Simulation summary

Compound  Space group  Case  observed  Functional  Remark  Result
fergusonite YNbO4  C2/c  -2.4% uniaxial strain along [100]  unstrained YNbO4 (C2/c): band gap 4.4 eV (transmittance)  PBE  -  calculated band-gap energy 3.45 eV
FeZnSSe  Cm  +2.4% biaxial strain parallel to (001)  -  CHGNet 0.3.0 (machine-learned potential)  doubtful  cell volume per atom 22.1 A^3/atom